Simulation summary

Within LAK, rock-salt ZrN (space group Fm-3m) is found to have a density of states within about 0.2 eV of the Fermi energy of 0.334 states/eV per atom, a mean carrier speed at the Fermi energy of 10.23 10⁵ m/s, a shear modulus (VRH average) of 152.3 GPa, an E$_{Hill}$ of 380.0 GPa, an elastic tensor component C$_{11}$ of 527.4 GPa and an elastic tensor component C$_{12}$ of 112.6 GPa. In the lab, it shows a shear modulus of 160 GPa, a Young's modulus of 510 GPa (fcc), a C11 of 471 GPa (295 K, neutron scattering) and a C12 of 88 GPa (rock salt).
Pt2GeSi (space group Pmn21) (+0.5% biaxial strain in the (010) plane) was studied in DFT (PBE), where its density of states within about 0.2 eV of the Fermi energy equals 0.249 states/eV per atom, its strain energy equals 0.442 meV per atom and its mean biaxial stress (tension positive) equals 0.945 GPa.
AsBiFe$_{2}$K (space group I4mm, #107) (+2.25% (100) biaxial strain, out-of-plane dimension fixed) was studied in DFT (PBEsol), where its density of states within about 0.2 eV of the Fermi energy equals 0.538 states/eV per atom, its spin polarisation near the Fermi level equals 20.46 %, its largest atomic spin magnetic moment equals 1.891 μ_B, its strain energy equals 4.683 meV per atom and its mean biaxial stress (tension positive) equals 1.586 GPa.
Within WC, indium(III) phosphide (space group P$\bar{6}$m2, #187) is found to have a density of states within about 0.2 eV of the Fermi energy of 0.495 states/eV per atom and a mean carrier speed at the Fermi energy of 8.498 10⁵ m/s.
Within DFT (PBEsol), AlMo$_{6}$Pt (space group Pm$\bar{3}$, #200) (remark: doubtful) is found to have a density of states within about 0.2 eV of the Fermi energy of 0.603 states/eV per atom.
Within LDA (VWN), HfNbCN (space group P4/mmm) is found to have a density of states within about 0.2 eV of the Fermi energy of 0.360 states/eV per atom and a mean carrier speed at the Fermi energy of 7.824 10⁵ m/s.
AlNb (space group Cmmm, #65) was studied in DFT (r2SCAN), where its density of states within about 0.2 eV of the Fermi energy equals 0.429 states/eV per atom, its mean carrier speed at the Fermi energy equals 5.607 10⁵ m/s, its shear modulus (VRH average) equals 74.01 GPa, its E$_{Hill}$ equals 191.3 GPa, its Voigt-Reuss-Hill Poisson ratio ν$_{VRH}$ equals 0.292 and its isotropic aggregate V$_{P}$ equals 6.530 km/s.
1T-titanium diselenide (space group P$\bar{3}$m1, #164) ((0001) biaxial strain, ε = +0.75%) was studied in DFT (r2SCAN), where its density of states within about 0.2 eV of the Fermi energy equals 0.229 states/eV per atom and its mean carrier speed at the Fermi energy equals 3.749 10⁵ m/s.
Within DFT (r2SCAN), MoN$_{4}$TiZr$_{2}$ (space group I$\bar{4}$m2, #119) ((001) biaxial strain, ε = -2%) is found to have a density of states within about 0.2 eV of the Fermi energy of 0.538 states/eV per atom, a strain energy of 19.10 meV per atom and a mean biaxial stress (tension positive) of -14.68 GPa.
Within DFT (PBE), SbSe$_{5}$Ta (space group I4mm, #107) is found to have a density of states within about 0.2 eV of the Fermi energy of 0.438 states/eV per atom.
Within PBE+D3(BJ), PtTe$_{4}$V (space group P2/m, #10) ([001] axis strained uniaxially by +0.75%) is found to have a density of states within about 0.2 eV of the Fermi energy of 0.568 states/eV per atom, a spin polarisation near the Fermi level of 44.19 %, a largest atomic spin magnetic moment of 1.611 μ_B, a strain energy of 0.185 meV per atom and a longitudinal stress in uniaxial tension (+) or compression (−) of 0.344 GPa.
Nb$_{2}$Ta (space group Fmmm, #69) ((001) biaxial strain, ε = -1.6%) was studied in DFT (PBE), where its density of states within about 0.2 eV of the Fermi energy equals 1.453 states/eV per atom, its mean carrier speed at the Fermi energy equals 4.617 10⁵ m/s, its strain energy equals 6.226 meV per atom and its mean biaxial stress (tension positive) equals -3.437 GPa.